MoWS₄ (space group P6̄m2), -3% uniaxial strain along [11-20] by GFN1-xTB (tight binding) (remark: doubtful: it relaxed to a cell whose proportions differ from the given one's by over 8%) → computed band gap Eg 1.18 eV [experiment: unstrained MoWS4 (alloy, P63/mmc): band gap = 1.4 eV (photoluminescence at ambient conditions)]
Ta2O5 (space group Cmmm), +2.4% biaxial strain in the (010) plane, other dimensions held by r2SCAN → mean nearest-neighbor separation 1.963 angstrom, shortest center-to-vertex distance in the Ta coordination polyhedron 1.913 angstrom, maximum first-shell bond length around tantalum 2.198 angstrom
NaCl₂ (space group I4/mmm) by r2SCAN+D4 → computed band gap Eg 2.95 eV
InGa5AlAs7 (space group R3m) by PBEsol → ΘD (elastic) 319.3 K
NbZrHfN₂ (space group R3m) by r2SCAN → room-temperature resistivity 28.2 μΩ-cm
InGa2SbAs2 (space group Cm) by LMBJ → computed band gap Eg 0.69 eV
Zr₂Hf₂O (space group P3̄m1) by HSE06 → computed band gap Eg 0.00 eV
InAl2N3 (space group P3m1), -1% uniaxial strain along [0001] by WC → volume 12.0 Å^3/atom
GeBiTe₃ (space group R3̄) by rVV10 (remark: doubtful: the gap is so narrow that the bands may be crossed or inverted) → computed Eg (direct) 0.042 eV
InHg₂CuTe₄ (space group Cm), +3.6% biaxial strain in the (010) plane by r2SCAN → a-axis lattice constant 17.42 angstrom, cell length b 4.389 angstrom, length of lattice vector c 8.092 angstrom, crystal density 6.608 g/cc, mean nearest-neighbor separation 2.750 angstrom, shortest center-to-vertex distance in the Hg coordination polyhedron 2.815 angstrom
ScTlTe3 (space group Cmc21) by optB88-vdW (remark: doubtful: it includes the strain energy of another functional's geometry) → ΔHf -0.63 eV per atom
monoclinic TaBiBa₂O₆, +1% uniaxial strain along [001] by HSE06 → computed Eg (direct) 3.514 eV [experiment: TaBiBa2O6 (R-3): band gap = 3.2 eV (film, 40 nm, optical absorption)]